Experimentally, InN (P63mc) has a C44 of 55 GPa (film, grazing-incidence inelastic x-ray scattering). InN (at 3 GPa) was studied in DFT (PBE), where its elastic constant C44 equals 46.39 GPa.

ordered Ga0.5Al0.5Sb in P3m1 (-0.5% biaxial strain in the (10-10) plane) was studied in DFT (PBEsol) (remark: without LO-TO splitting), where its top optical phonon equals 328 cm⁻¹.